DFT results

compound  symmetry  system  experiment  functional  remark  result
intermetallic TiMo  No. 65  -  -  LDA  -  ΔE_f -0.13 eV/atom
rocksalt scandium nitride  No. 225  applied [110]–[001] shear of +1.12%  -  PBEsol  -  density of electronic states g(E) within roughly 0.2 eV on either side of the Fermi level 0.031 states/eV per atom; elastic strain energy 0.740 meV/atom; shear stress τ 1.899 GPa
indium gallium aluminum arsenide InGaAlAs3  No. 8  -  -  PET-OMat-S+D3(BJ) (machine-learned potential)  -  ΔE_f -0.27 eV/atom
wurtzite cadmium selenide  No. 186  -  formation enthalpy = -144.8 kJ/mol  PET-OMat-S (machine-learned potential)  -  ΔE_f -0.62 eV/atom
Ni2Cu3Al3  P-6m2  -  -  PBE  -  cell volume per atom 13.3 A^3/atom
wurtzite GaSb  P63mc  -  GaSb (F-43m): highest zone-centre phonon = 226 cm⁻¹ (by Raman scattering, on a bulk sample)  SevenNet-0 (machine-learned potential)  without LO-TO splitting  highest-frequency Γ mode without LO–TO splitting 183 cm^-1
Co4Ni3Cu  Pmmm  at 2 GPa  -  SevenNet-l3i5 (machine-learned potential)  -  cell volume per atom 10.9 A^3/atom
Hg2SSe  P-4m2  on the lattice of Cd2SSe  -  PET-MAD-S 1.6 (machine-learned potential)  -  lowest optical phonon frequency at Γ (imaginary shown as negative) 22.79 cm^-1
hafnium platinum selenide HfPtSe4  No. 12  -  -  r2SCAN+D3(BJ)  -  shortest Pt–X distance (X in the first shell) 2.540 Å; longest Pt bond length in the first coordination shell 2.556 Å
Mg4SSeTe2  No. 156  -  -  LDA  -  ΔE_f -1.08 eV/atom
lithium tantalum niobium oxide Li2TaNbO6  No. 15  -  -  PBEsol  -  mass per unit volume 5.343 g/cc; mean nearest-neighbor separation 1.978 Å; lattice parameter along the a axis 5.041 Å; cell length b 9.597 Å; c-axis length 10.09 Å; β angle of the conventional unit cell 102.3 °
Ca6SnGeO2  No. 123  (001) in-plane biaxial strain of +2.4%  -  HSE06  doubtful: the step to a band edge, which was taken from another method's bands, may not hold here  calculated band gap 0.00 eV
intermetallic TaRuCo2  No. 123  -  -  PBE  -  θ_D from elastic constants 445.8 K
sodium vanadium oxide NaV7O12  No. 148  -  -  PBE+U  -  ΔE_f -2.38 eV/atom
BaCaMn2Bi4  P4mm  +1% biaxial strain in the (100) plane  -  PBEsol  not the ground state  electron spin polarization in an energy window around E_F -17.59 %; highest spin moment of any atom 3.667 μB; elastic strain energy 1.022 meV/atom; average in-plane stress (tensile positive) 0.627 GPa
HfZrTi2Nb2N6  No. 156  (0001) in-plane biaxial strain of +1.2%  -  PBEsol  -  cell volume per atom 10.6 A^3/atom
lithium platinum osmium oxide Li2PtOsO6  No. 148  (0001) in-plane biaxial strain of -1%  -  PBE  -  cell volume per atom 10.1 A^3/atom
SiGe  R-3m  +3% biaxial strain in the (10-10) plane  -  PBE  -  out-of-plane strain ε_⊥ for the (10-10) orientation -1.339 %
intermetallic AuAgCu2In2  No. 187  -  -  PET-OMat-S (machine-learned potential)  -  cell volume per atom 18.0 A^3/atom
intermetallic FeCoPt  No. 12  (100) in-plane biaxial strain of +1%  -  LDA  -  cell volume per atom 12.3 A^3/atom
L12 Pd3Fe  -  -  ordered moment = 2.73 μB (ordered AuCu3 type, for Fe)  PBE  -  density of electronic states g(E) within roughly 0.2 eV on either side of the Fermi level 0.901 states/eV per atom; Fermi-surface average of v_F 2.754 10⁵ m/s; electron spin polarization in an energy window around E_F -52.37 %; highest spin moment of any atom 3.297 μB
CaSc2Si2O8  No. 165  -2.4% biaxial strain parallel to (0001), zero out-of-plane strain  -  PET-OMat-S (machine-learned potential)  -  elastic strain energy 10.53 meV/atom; average in-plane stress (tensile positive) -4.932 GPa
β-quartz germania  No. 180  -  GeO2 (hexagonal, P3121): formation enthalpy = -551 kJ/mol (298 K)  PBE+D3  -  ΔE_f -1.52 eV/atom
barium tin titanium oxide Ba3SnTi2O9  No. 123  -  -  PBE  -  CBM effective mass 0.67 mₑ